| Formula | Symmetry | Case | Method | Remark | Highest Γ-point phonon frequency [cm-1] | observed |
|---|---|---|---|---|---|---|
| hafnium disulfide | P-3m1, #164 | on the lattice of HfSe2 | PBE+D3(BJ) | without LO-TO splitting | 309 | unstrained HfS2 (1T, P-3m1): highest zone-centre phonon 340.2 cm⁻¹ (300 K, Raman scattering) |
| B4NPAs2 | R3m, #160 | - | GFN1-xTB (tight binding) | without LO-TO splitting | 917 | - |
| SrMg | Pm-3m | at 4 GPa | GGA-PBE | without LO-TO splitting | 202 | - |
| WSSe | - | atomically thin sheet | GGA-PBE | without LO-TO splitting | 409 | - |